With DFT (r2SCAN), we obtain for Mg$_{2}$MnCl$_{6}$ (C2/m) (ferromagnetic order) a net spin moment of 0.6 μ_B/atom.

With r²SCAN+rVV10, we obtain for Fe$_{3}$PdNi$_{12}$ (P4/mmm) a net spin moment of 1.1 μ_B/atom.

With DFT-LDA, we obtain for CsNpCuS$_{3}$ (Cmcm) a net spin moment of 0.5 μ_B/atom.

With DFT-LDA, we obtain for Ti$_{7}$In$_{4}$ (R$\bar{3}$m) (remark: doubtful) a net spin moment of 0.0 μ_B/atom.

Calculations on ScBi3Ru2O9 (C2/m) (at 10 GPa) with DFT (r2SCAN) yield a net spin moment of 0.1 μ_B/atom.

With hybrid DFT (HSE06), we obtain for Ti$_{4}$MoSe$_{8}$ (C2/m) a net spin moment of 0.1 μ_B/atom.

Calculations on O3-lithium chromite (alternating spin-up and spin-down (11$\bar{2}$0) planes) with PBE0 yield a net spin moment of 0.0 μ_B/atom.

Calculations on FeCo2Pb (Fm-3m) (on the lattice of FeCo2Ga) with WC yield a net spin moment of 1.2 μ_B/atom.

Calculations on nickel cyanamide (NiCN$_{2}$) (P6$_{3}$/mmc) (cell parameters taken from PbCN$_{2}$) with DFT (PBEsol) yield a net spin moment of 0.5 μ_B/atom.

With DFT-LDA, we obtain for CrBi4Te7 (C2/m) a net spin moment of 0.3 μ_B/atom.

With r²SCAN+rVV10, we obtain for CuFeO2 (C2/m) a net spin moment of 0.0 μ_B/atom. Measurements on CuFeO2 (delafossite, rhombohedral, R-3m) find a saturation moment per atom of 1.25 μB (powder, in a saturating field, 8 K, pulsed-field magnetization).

With DFT (r2SCAN), we obtain for Ta2WFe (P4/mmm) (spins alternating (110) planes) a net spin moment of 0.0 μ_B/atom.

Calculations on FeBiO$_{4}$ (I4$_{1}$md) with SCAN+rVV10 (remark: doubtful: a missing or small moment may come from starting with too little spin, or none) yield a net spin moment of 0.5 μ_B/atom.

Calculations on CrCoPt$_{2}$ (P4/mmm) ((001)-plane biaxial strain: +4.5%, cell clamped out of plane) with hybrid DFT (HSE06) (remark: doubtful: the cells may be in different spin or electronic states, so their differences needn't come from the stated change) yield a net spin moment of 1.5 μ_B/atom.

With hybrid DFT (HSE06), we obtain for GdCoPbSi$_{2}$ (C2) a net spin moment of 1.4 μ_B/atom.

Calculations on MnFe$_{6}$ (C2/m) with hybrid DFT (HSE06) (remark: not the ground state; doubtful: it relaxed to a cell whose proportions differ from the given one's by over 8%) yield a net spin moment of 3.1 μ_B/atom.

Calculations on MnGa$_{2}$SbO$_{8}$ (Cmmm) with TM yield a net spin moment of 0.2 μ_B/atom.

Calculations on MnFePtNi (Pmmm) ((001) biaxial strain, ε = +1.5%) with DFT (r2SCAN) yield a net spin moment of 0.0 μ_B/atom.

Calculations on SrFe2ZrO6 (P4/mmm) with WC yield a net spin moment of 0.5 μ_B/atom.

Calculations on DyPtPb (F$\bar{4}$3m) with DFT (PBEsol) (remark: not the ground state) yield a net spin moment of 1.6 μ_B/atom.

With DFT-LDA, we obtain for Mn2PdAuSb2 (P-4m2) a net spin moment of 1.5 μ_B/atom.

With TM, we obtain for FeCo4Ga (C2/m) a net spin moment of 1.5 μ_B/atom.

Calculations on LiLa2RuO6 (P21/c) (+2.4% biaxial strain in the (001) plane, other dimensions held) with DFT (r2SCAN) yield a net spin moment of 0.3 μ_B/atom.

Calculations on Ba$_{2}$LaIrO$_{6}$ (C2/m) ((001) biaxial strain, ε = -1%) with DFT (r2SCAN) yield a net spin moment of 0.2 μ_B/atom.

Calculations on LaCoAl$_{2}$ (Cmcm) with DFT (PBE) yield a net spin moment of 0.0 μ_B/atom.

Calculations on Co$_{4}$AuSn$_{5}$ (P4/mmm) with DFT (r2SCAN) yield a net spin moment of 0.4 μ_B/atom.

With DFT (r2SCAN), we obtain for Mn$_{2}$GeSe$_{4}$ (I$\bar{4}$2m) (-1.6% uniaxial strain parallel to [001]) (remark: doubtful: it relaxed to a cell whose proportions differ from the given one's by over 8%) a net spin moment of 0.0 μ_B/atom.

With DFT (PBEsol), we obtain for Cr$_{2}$TiW$_{2}$N$_{5}$ (P$\bar{6}$m2) (P$\bar{6}$m2 configuration, 10% heteroatomic pairs) a net spin moment of 0.1 μ_B/atom.

With DFT (r2SCAN), we obtain for Cu$_{2}$Cr$_{3}$TaS$_{8}$ (R$\bar{3}$m) (remark: not the ground state) a net spin moment of 0.6 μ_B/atom.

With DFT-LDA, we obtain for FeRhPdMn (I-4m2) a net spin moment of 0.0 μ_B/atom.

Calculations on Ti$_{2}$Co (I4/mmm) (uniaxial [110] strain of +2.4%, laterally clamped) with hybrid DFT (HSE06) yield a net spin moment of 0.2 μ_B/atom.

With DFT (PBEsol), we obtain for Ir$_{3}$Fe$_{3}$Pd (Cmcm) a net spin moment of 0.0 μ_B/atom.